First-principles data

1. NaLiGa₂Te₄ [I4̄], (100) surface plane, 6.8 Å thick layer: GGA-PBEsol electron affinity (EA) 3.77 eV
2. KYS₂ [R3̄m], (112̄0) surface plane, 4.1 Å thick layer: r2SCAN+D3(BJ) electron affinity (EA) 2.00 eV
3. LaSb2As3 [Amm2], under +1.5% of biaxial strain in the (10-10) plane (on the ordered crystal's own axes): DFT-LDA density of states N(E) averaged over approximately E_F ± 0.4 eV 0.430 states/eV per atom
4. ilmenite-type ZnGeO₃, Sb_Ge center, site fraction 1/8: GGA-PBE (remark: doubtful) substitution energy E_sub 2.04 eV
5. Cu₂InGaO₄ [P3̄m1], (101̄0) surface plane, 5.4 Å thick layer: GGA-PBEsol electron affinity (EA) 4.61 eV
6. orthorhombic ZnSiN₂, (010) surface plane, 6.3 Å thick layer: PBE+D3(BJ) ionization potential 6.01 eV
7. WS2 [P63/mmc], sheet, 2 layers: optB88-vdW ionization potential 5.49 eV; vs experiment: WS2 (R3m): ionisation energy 5.74 eV (film, 1 layer)
8. rock-salt TiN [Fm-3m], (001) surface, 16.8 Å film: GGA-PBEsol work function 2.99 eV; vs experiment: TiN (Fm-3m): work function 3.74 eV
9. GaBP₂ [P3m1], (112̄0) surface plane, 7.1 Å thick layer: GGA-PBE electron affinity (EA) 4.24 eV
10. beta-Sn₃N₄, C_N center (site 1 of 2), with 6.25% carbon: GGA-PBE a 9.003 angstrom, cell parameter along the c axis 3.464 angstrom, average nearest-neighbor distance at the 3-coordinate dopant site 2.125 angstrom, relative change in mean atomic volume 1.185 %
11. KAu₄In₆ [P6̄m2], Cd_In center (4-fold site), with 16.7% cadmium: r2SCAN meta-GGA a 8.160 angstrom, cell parameter along the c axis 4.447 angstrom, average nearest-neighbor distance at the 4-coordinate dopant site 2.908 angstrom, relative change in mean atomic volume -0.391 %
12. InSb₂S₄Cl [C2/m], atomically thin sheet, 2-layer slab: PBE+D3(BJ) energy of cleavage 0.51 J/m²
13. willemite-II Si₃N₄ [I4̄3d], V_Si× center, 28-atom simulation cell, N-rich chemical potentials: GGA-PBE defect formation enthalpy ΔH_f 7.80 eV
14. TaGe₂, (0001)-oriented slab, ~11 Å thick: GGA-PBEsol a 4.944 angstrom, b-axis lattice constant 8.563 angstrom, mean NN distance 2.605 angstrom, vertical height h between the lowest and highest atoms 9.375 angstrom
15. PbSnI₂Br₂, atomically thin sheet: GGA-PBEsol ionization potential 6.09 eV
16. TiW2MoSe4Te3S [Pm]: PBE+D3(BJ) density of states N(E) averaged over approximately E_F ± 0.4 eV 0.334 states/eV per atom
17. CSi4 [C2/m], (010) surface, 5.2 Å film: r2SCAN meta-GGA density of states N(E) averaged over approximately E_F ± 0.2 eV 0.287 states/eV per atom
18. dhcp Al, V_Al× center (site 2 of 2), 36-site supercell: r2SCAN meta-GGA average outward relaxation of the first-neighbor shell around the defect -0.026 angstrom, largest host-atom relaxation distance 0.039 angstrom
19. NbP [I4₁md], Nb_P× center, P-rich chemical potentials, 36 atoms per supercell, biaxial ε_∥ = +1% in (001): GGA-PBEsol defect formation enthalpy ΔH_f 6.78 eV
20. ordered ZnS₀.₇₅Se₀.₂₅ [P3m1]: HSE06@PBE theoretical maximum bandgap in the neighbourhood of the Fermi energy 2.709 eV, theoretical HOMO-LUMO gap 2.709 eV
21. HfSTe [P3m1], atomically thin sheet, 2-layer slab: DFT-LDA (remark: doubtful) work function 5.10 eV
22. CsK4 [C2/m], (010) surface, 14.7 Å film: r2SCAN meta-GGA specific surface energy 0.10 J/m²
23. W₂MoVS₈ [Pmm2], S_W× center (site 1 of 2), 24-site supercell: PBE+D3(BJ) average outward relaxation of the first-neighbor shell around the defect 0.026 angstrom, largest host-atom relaxation distance 0.056 angstrom
24. LaPd₂In [P6₃/mmc], Sn_In center, site fraction 1/8: r2SCAN+rVV10 (remark: doubtful: it includes the strain energy of another functional's geometry) substitution energy E_sub -0.18 eV